- Si₂GeSn in P-4m2, +2% biaxial strain in the (001) plane: DFT (PBEsol) bulk modulus 62 GPa
- rock-salt AgBr in Fm-3m, at 8 GPa: DFT (PBEsol) bulk modulus 93 GPa; vs measured: AgBr (Fm-3m) at ambient pressure: bulk modulus 37.77 GPa (isothermal)
- rock-salt NaF: DFT (PBEsol) bulk modulus 49 GPa; vs measured: bulk modulus 49 GPa (cubic, 293 K, polycrystal average from single-crystal data)
- AuAg₂In in P3m1: SevenNet-0 (machine-learned potential) bulk modulus 72 GPa
- In4PN3 in P-43m: DFT (PBEsol) bulk modulus 110 GPa
- SrGaSiH in P3m1: PET-OMAD-S (machine-learned potential) bulk modulus 52 GPa
- AlBAs2 in R3m: DFT (PBEsol) bulk modulus 91 GPa
- rock-salt LaAs in Fm-3m: DFT (PBEsol) bulk modulus 71 GPa; vs measured: bulk modulus 92 GPa
- NaInSe₂ in R-3m, -3.6% biaxial strain in the (0001) plane: DFT (PBEsol) bulk modulus 53 GPa
- B1 CaTe: DFT (PBE) bulk modulus 38 GPa; vs measured: bulk modulus 41.8 GPa (rocksalt)
- CuAu-I GaAlAs₂, -0.8% uniaxial strain along [001]: DFT (PBEsol) bulk modulus 72 GPa
- HfAu₂Zn in Fm-3m: PET-OMAD-S (machine-learned potential) bulk modulus 148 GPa
- Au: EAM (force field) bulk modulus 167 GPa; vs measured: bulk modulus 173.5 GPa (fcc, 298 K)
- NaCl-type SrS: DFT (PBEsol) bulk modulus 53 GPa; vs measured: bulk modulus 58 GPa (powder)
- MoH2 in Fm-3m: DFT (PBEsol) bulk modulus 226 GPa
- tetragonal ZrH₂: DFT (PBEsol) bulk modulus 141 GPa; vs measured: bulk modulus 125 GPa
- Rh, at 5 GPa: PET-OMAD-S (machine-learned potential) bulk modulus 311 GPa; vs measured: Rh (fcc, Fm-3m) at ambient pressure: bulk modulus 271 GPa
- Ti2CuAl in P3m1: DFT (PBEsol) bulk modulus 118 GPa
- rock-salt SnSe in Fm-3m: DFT (PBEsol) bulk modulus 56 GPa; vs measured: SnSe (alpha-SnSe, GeS type, orthorhombic Pnma): bulk modulus 31.1 GPa (synchrotron powder XRD in DAC)
- TiTaNb₂ in Fm-3m: PET-MAD-S 1.6 (machine-learned potential) bulk modulus 125 GPa
- Ge₂SiC in P-4m2, -1% uniaxial strain along [001]: DFT (PBEsol) bulk modulus 113 GPa
- LuBS3 in R-3c: DFT (PBEsol) bulk modulus 73 GPa
- A15 Ta₃Au: PET-OMAD-S (machine-learned potential) bulk modulus 195 GPa
- α-Ta2C in P-3m1: DFT (PBEsol) bulk modulus 273 GPa
- Pt in Fm-3m: DFT (PBEsol) bulk modulus 293 GPa; vs measured: bulk modulus 278.3 GPa (fcc)
- TaHfC2 in P4/mmm: DFT (r2SCAN) bulk modulus 292 GPa
- Ge: DFT (PBE) bulk modulus 60 GPa; vs measured: bulk modulus 75 GPa (diamond, single crystal, adiabatic)
- NbCuRhAl in P4mm: DFT (PBEsol) bulk modulus 189 GPa
- HfNbGe2 in P4/mmm: PET-MAD-S 1.6 (machine-learned potential) bulk modulus 141 GPa
- MoWC in Pmn2₁: PET-OMAD-S (machine-learned potential) bulk modulus 305 GPa
- rock-salt LiCl in Fm-3m: DFT (PBE) bulk modulus 32 GPa; vs measured: bulk modulus 29.8 GPa (rocksalt, 293 K)
- ScInN₂ in P3m1, +3.6% biaxial strain in the (0001) plane: DFT (PBEsol) bulk modulus 159 GPa